Crystal  Space group  Case  measured  Functional  V/N [Å³ per atom]
KHI2  I4/mcm, tetragonal  under biaxial strain of -1.5% in the (001) plane  -  vdW-DF3-opt1  31.8
disilicon dinitride oxide (Si2N2O)  Cmc2_1, orthorhombic  -  volume = 11.70 Å³/atom (diffraction)  PET-OMAD-S (machine-learned potential)  12.0